First-principles data

MoNb₂TaW₂ (Amm2, #38)
functional: DFT (r2SCAN)
average DOS within approximately ±0.2 eV of the Fermi level: 0.644 states/eV per atom
orientationally averaged unscreened plasma frequency: 7.082 eV
ρ × λ (directional average): 7.530 10⁻¹⁶ Ω m²

Ti2PtAl3 (Cmmm)
functional: PET-OMat-S (machine-learned potential)
remark: without LO-TO splitting
highest phonon wavenumber at q = 0 (without LO–TO splitting): 342 cm^-1

wurtzite ZnO (P63mc), -1.2% biaxial strain in the (10-10) plane
functional: rigid-ion Morse (force field)
V/N: 11.5 Å^3/atom
lab value: unstrained ZnO (P63mc): volume 11.90 Å³/atom (293 K, diffraction)

GeSi3 (P3m1)
functional: r2SCAN+rVV10
calculated smallest direct gap: 1.047 eV